Compound; Symmetry; System; Theory; Result; experimental value
Zn2SiTe4; No. 82; -; HSEsol; "theoretical minimum vertical gap between the valence and conduction bands 1.79 eV; theoretical Eg^SOC 1.28 eV; theoretical density 5.55 g/cm³; E_hull (compound itself excluded from the hull) 17 meV/atom"; -
CdCl2-type NiCl2; R-3m; -; r2SCAN; "theoretical density 3.44 g/cm³; E_hull (compound itself excluded from the hull) -374 meV/atom; crystal binding energy relative to isolated atoms 3.49 eV/atom"; density = 3.55 g/cm³, cohesive energy = 3.33 eV per atom
NaBa2InS4; No. 40; -; r2SCAN+rVV10; "theoretical density 4.33 g/cm³; E_hull (compound itself excluded from the hull) 54 meV/atom; crystal binding energy relative to isolated atoms 4.30 eV/atom"; -
ordered Mg0.5Hg0.5S; No. 122; -; r2SCAN; "theoretical density 4.97 g/cm³; E_hull (compound itself excluded from the hull) 35 meV/atom; crystal binding energy relative to isolated atoms 2.93 eV/atom"; -
CrMoO4; No. 65; -; PBE+U; ΔEf -2.14 eV/atom; -
HeCs2SiF6; No. 139; -; r2SCAN0; ΔEf -3.12 eV/atom; -
FeB-type YNi; -; -; PBE; atomic volume 20.3 Å3/atom; volume = 20.34 Å³/atom (diffraction)
ScMnPd2; P42/mmc; -; r2SCAN; atomic volume 16.4 Å3/atom; -
BaPdF4; I4/mcm; -; HSE06; atomic volume 17.5 Å3/atom; -
ordered Cs0.5Rb0.5FeTe2; No. 8; -; r2SCAN+rVV10; net magnetic moment μ 0.00 Bohr magnetons per atom; -
α-BiI; -; gap: HSE06, wavelength: 589, thickness: 500; r2SCAN+D4 with independent particles and HSE06's gap; electronic contribution to the relative permittivity at the independent-particle level 9.34; -
ZnCoCr4S8; No. 216; -; r2SCAN; ΔEf -1.01 eV/atom; -
Gd3NCl6; No. 12; -; r2SCAN+rVV10; "theoretical density 4.87 g/cm³; E_hull (compound itself excluded from the hull) 103 meV/atom; crystal binding energy relative to isolated atoms 5.02 eV/atom"; -
HfSn(PO4)2; No. 5; -; PBE; ΔEf -2.43 eV/atom; -
CaMgNi4; No. 216; -; PBEsol; theoretical electronic band gap 0.00 eV; -
SrTl2; No. 194; -; PBE; ΔEf -0.34 eV/atom; -
LaBiMn2O6; No. 5; -; r2SCAN; "theoretical density 7.59 g/cm³; E_hull (compound itself excluded from the hull) 24 meV/atom; crystal binding energy relative to isolated atoms 5.31 eV/atom; D(EF) 0.06 per eV per atom"; -
Na(ClO4)He4; No. 38; -; PBE0; atomic volume 19.4 Å3/atom; -
Na2AgH3; No. 36; -; r2SCAN; "theoretical density 3.04 g/cm³; crystal binding energy relative to isolated atoms 2.16 eV/atom"; -
zinc-blende MgSe; No. 216; -; derived from G0W0 with the Bethe-Salpeter equation (from r2SCAN); theoretical absolute difference between the optical band gap and 4.4 eV 0.05 eV; -
Ca3Be2F10; No. 2; -; PBE; atomic volume 13.1 Å3/atom; -
YScS3; Pnma; -; r2SCAN+rVV10; "V_avg (vs. Li, lower cutoff 0.05 V) 0.51 V; Li storage capacity down to 0.05 V 466 mAh/g; volume change on Li uptake down to 0.05 V 49 %"; -
CdThBr6; No. 163; -; r2SCAN+rVV10; "theoretical density 5.06 g/cm³; E_hull (compound itself excluded from the hull) 50 meV/atom; crystal binding energy relative to isolated atoms 3.65 eV/atom"; -
half-Heusler TiPtGe; -; -; PBE0; "theoretical minimum vertical gap between the valence and conduction bands 3.29 eV; theoretical density 10.06 g/cm³"; -
WNi2Ir; No. 31; -; r2SCAN; "G-modulus 115 GPa; E 306 GPa"; -
double perovskite LiLa2OsO6; -; -; r2SCAN; net magnetic moment μ 0.00 Bohr magnetons per atom; -
Mg2In3Br11; No. 166; -; r2SCAN; atomic volume 36.9 Å3/atom; -
rock-salt NaH; -; -; PBE; "theoretical density 1.41 g/cm³; E_hull (compound itself excluded from the hull) -196 meV/atom; crystal binding energy relative to isolated atoms 1.87 eV/atom"; density = 1.39 g/cm³ (cubic), cohesive energy = 91.7 kcal/mol (atomization energy per formula unit)
ZrPtSi; No. 62; compare: mixture; LDA; "volume in the local-density approximation 15.76 Å3/atom; E_f (LDA) -1.245 eV/atom"; volume = 16.17 Å³/atom (295 K, diffraction)
BaPdIn2; Cmcm; -; r2SCAN; ΔEf -0.69 eV/atom; -
NbF4; I4/mmm; -; r2SCAN+rVV10; net magnetic moment μ 0.00 Bohr magnetons per atom; -
InAlSe2; I-4m2; -; r2SCAN; ΔEf -0.72 eV/atom; -